Calculated properties

Au5Sb (R32) was studied in MACE-MPA-0 (machine-learned potential), where its mean atomic volume equals 19.3 Å3/atom.

Within BLYP, PdTe2 (P-3m1) is found to have a mean atomic volume of 28.3 Å3/atom. Experimentally, it has a volume of 23.90 Å³/atom (113 K, diffraction).